First-principles data

LAK predicts that Mo₅Ge₃ (space group P6₃/mcm) has a total magnetic moment per atom of 0.29 μB/atom. LDA predicts that NbMn₂ Laves phase has a total magnetic moment per atom of 0.00 μB/atom. PBE0 predicts that Fe7C3 (space group Pnma) (remark: it relaxed far from the starting structure; in its own antiferromagnetic order) has a total magnetic moment per atom of 0.00 μB/atom. r2SCAN predicts that Eu₂W₃O₁₂ (europium(III) tungstate) (space group C2/c) has a total magnetic moment per atom of 0.71 μB/atom. optB88-vdW predicts that Zr5Ge3 (space group P63/mcm) has a total magnetic moment per atom of 0.00 μB/atom. PBE0 predicts that Heusler Pd₂HfGa has a total magnetic moment per atom of 0.00 μB/atom. r2SCAN+rVV10 gives wolframite-type manganese molybdate (remark: in its own antiferromagnetic order) a total magnetic moment per atom of 0.00 μB/atom. HSE06 gives hcp holmium (space group P6₃/mmc) (remark: 4f moments left out) a total magnetic moment per atom of 0.66 μB/atom. Measurements on it find a saturation moment per atom of 10.34 μB (magnetization). revPBE predicts that francisite (BiCu₃O₂(SeO₃)₂Cl) (remark: in its own antiferromagnetic order) has a total magnetic moment per atom of 0.00 μB/atom. r2SCAN+rVV10 gives NaYbP₂S₆ (space group P1̄) a total magnetic moment per atom of 0.10 μB/atom. HSEsol predicts that CuFeS₂ (copper iron sulfide) (space group I4̄2d) (remark: in its own antiferromagnetic order) has a total magnetic moment per atom of 0.00 μB/atom. r2SCAN0 predicts that tetragonal Mn2Sb (space group P4/nmm) has a total magnetic moment per atom of 0.31 μB/atom. In experiments on it, the saturation moment per atom is 0.627 μB (0 K, absolute saturation). rev-vdW-DF2 gives alpha-lithium iridate a total magnetic moment per atom of 0.16 μB/atom. PBEsol gives B19 TiPd a total magnetic moment per atom of 0.00 μB/atom. vdW-DF2 gives FeB-type lanthanum monosilicide a total magnetic moment per atom of 0.00 μB/atom. r2SCAN+rVV10 predicts that pyrochlore ytterbium titanate has a total magnetic moment per atom of 0.18 μB/atom. revPBE+D3 gives Ba2CoWO6 (space group Fm-3m) (remark: in its own antiferromagnetic order) a total magnetic moment per atom of 0.00 μB/atom. As measured, it has a saturation moment per atom of 0.21 μB (in a saturating field, 1.6 K, pulsed-field magnetization). vdW-DF2 predicts that Cr₂₃C₆ (space group Fm3̄m) has a total magnetic moment per atom of 0.00 μB/atom. vdW-DF3-opt2 predicts that Fe2BP3O12 (space group P63/m) (remark: in its own antiferromagnetic order) has a total magnetic moment per atom of 0.00 μB/atom. revPBE+D3 gives URu₂Si₂ (space group I4/mmm) (remark: in its own antiferromagnetic order) a total magnetic moment per atom of 0.00 μB/atom. optB86b-vdW predicts that monoclinic CuF2 (space group P21/c) (remark: in its own antiferromagnetic order) has a total magnetic moment per atom of 0.00 μB/atom. revTPSS gives PrRu₄P₁₂ (space group Im3̄) (remark: 4f moments left out) a total magnetic moment per atom of 0.00 μB/atom. PBE predicts that EuSe₂ (europium diselenide) (space group I4/mcm) has a total magnetic moment per atom of 2.32 μB/atom. In experiments on it, the saturation moment per atom is 2.333 μB (tetragonal, single crystal, in a saturating field, 2 K, isothermal magnetisation). vdW-DF3-opt2 predicts that hexagonal Ce₃Al has a total magnetic moment per atom of 0.41 μB/atom.